optB88-vdW predicts that Co$_{4}$GaGe$_{3}$ (R3) has an electronic DOS in a window of about ±0.2 eV centered on the Fermi energy of 0.717 states/eV per atom, a DOS spin polarization near E$_{F}$ of -49.74 % and a largest atomic spin magnetic moment of 0.272 μ_B. r²SCAN predicts that MgCdZn$_{2}$O$_{4}$ (Pmm2) (remark: doubtful: it includes the strain energy of another functional's geometry) has a formation energy from the elements of -1.82 eV/atom. PET-OMAD-S (machine-learned potential) gives InGa2As2Bi (P3m1) a lowest optical-branch frequency at the BZ center (negative for an imaginary mode) of 32.45 cm^-1. PET-OMat-S+D3(BJ) (machine-learned potential) predicts that Sr2GaTaO6 (I4/m) (-0.5% biaxial strain in the (001) plane) has an atomic volume of 12.4 Å³ per atom. When unstrained Sr2GaTaO6 (I4/m) is measured, the volume is 12.27 Å³/atom (298 K, diffraction).